When trigonal Ga₂In₆S₃Se₅ (P3m1, no. 156) (uniaxial strain ∥ [11̄00]: -3%) is calculated with HSE06@PBE, the calculated band gap is 1.3 eV. When triclinic CdMgO₄Zn₂ (P1, no. 1) is calculated with r2SCAN, the calculated band gap is 1.3 eV. When orthorhombic BaO₃Ti (biaxially strained by -1.6% in the (001) plane) is calculated with HSE06, the calculated band gap is 3.5 eV. Experimentally, unstrained BaO3Ti (tetragonal, P4mm) has a band gap of 3.2 eV (approximate). When trigonal Al₃N₄Y (P3m1, no. 156) is calculated with GW (G0W0 from PBE), the calculated band gap is 3.3 eV. When WNb2C3 (P-3m1) (+1% biaxial strain in the (0001) plane) is calculated with r2SCAN, the calculated band gap is 0.0 eV. When monoclinic GeSi₁₃ (Cm, no. 8) is calculated with HSE06@PBE, the calculated band gap is 1.1 eV. We ran PBE on cubic BrClTl₂ (Fd3̄m, no. 227) and found that its calculated band gap is 2.1 eV. We ran optB88-vdW on orthorhombic CIn₂Pt₁₀Te (Pmmm, no. 47) and found that its calculated band gap is 0.0 eV. We ran PBE on rhombohedral CdMgS₂ (R3m, no. 160) (biaxially strained by +2% in the (0001) plane) and found that its calculated band gap is 1.8 eV. When rhombohedral GaInP₂ (R3m, no. 160) (in the InGaAs₂ lattice) is calculated with PBEsol (remark: doubtful: the gap is so narrow that the bands may be crossed or inverted), the calculated band gap is 0.1 eV. Experimentally, unstrained GaInP2 (CuPt-ordered, R3m) has a band gap of 1.8 eV (298 K, spontaneously ordered sample, approximate value). When TiO2 (P3221) is calculated with r2SCAN, the calculated band gap is 4.0 eV. In the lab, TiO2 (anatase, I41/amd) shows a band gap of 3.14 eV (powder, single-beam photoacoustic spectroscopy). We ran LDA (VWN) on SbSBr (Pnma) (+2.25% biaxial strain in the (001) plane, other dimensions held) and found that its calculated band gap is 1.5 eV. Measurements on unstrained SbSBr (Pnma) find a band gap of 2.2 eV.